Computed values

formula & symmetry & case & measured & theory & calculated minimum direct band gap [eV] \\
\hline
W4SeTe7 & P3m1 & - & - & PBE0@PBE & 1.831 \\
Y2ScInN4 & R3m & -4.5% biaxial strain in the (0001) plane & - & HSEsol & 2.041 \\
wurtzite LiCl & - & +4.5% shear strain between [0001] and [11-20] & unstrained LiCl (Fm-3m): band gap = 9.4 eV & r2SCAN & 6.609 \\
TiZrBa2O6 & Fm-3m & +1.6% biaxial strain in the (110) plane & - & PBE & 2.069 \\
Al2Ga3YN6 & P3m1 & - & - & LDA & 2.163 \\
Hf2GeSiO8 & Cmm2 & - & - & optB86b-vdW & 2.633 \\
La2NAs & P3m1 & - & - & PBE0 & 2.587 \\
SnSi2 & C2/m & - & - & LDA & 0.505 \\
SnSiGe2O8 & P2/m & +3.38% shear strain between [001] and [010] & - & HSE06@PBE & 3.199 \\
SnGeO4 & I4_1/a & - & - & LDA (VWN) & 1.195 \\
zincblende CdSe & - & at 8 GPa & CdSe (zincblende, F-43m) at ambient pressure: band gap = 1.67 eV & GW (G0W0 from PBE) & 1.575 \\
VTaO5 & Pm & at 1.5 GPa & - & HSE06 & 2.748 \\